First-principles data

When BiNbO4 (space group C2/c) is calculated with PET-MAD-S 1.6 (machine-learned potential), the volume per atom is 13 Å3/atom. In experiments on BiNbO4 (P-1), the volume is 13.55 Å³/atom (diffraction).

When orthorhombic intermetallic WPt2 (space group Cmcm, No. 63) is calculated with SevenNet-0 (machine-learned potential), the volume per atom is 16 Å3/atom.

When Au2CrO2 (space group P-3m1) (-1% biaxial strain in the (0001) plane) is calculated with MS-PBEl, the volume per atom is 13 Å3/atom.

We ran LDA on rhombohedral intermetallic Rb3K2AgBi2 (space group R-3m, No. 166) and found that its volume per atom is 37 Å3/atom.